DFT results

- Cd3GaSb3 (space group P2_12_12_1): r²SCAN+rVV10 net magnetic moment 0.00 μB/atom
- vanadium diiodide (VI2) (space group Pnma): HSE computed band gap 3.17 eV
- BaFe2OS2 (space group Pmmn): GGA-PBE largest atomic moment 2.58 μB, magnetisation 0.00 T, lead of parallel spins over the best other order -229 meV per magnetic atom; vs lab value: ordered moment = 3.17 μB (for Fe, 1.8 K, neutron powder diffraction)
- Ta2Co3Si (space group R-3m): r²SCAN formation energy -0.39 eV/atom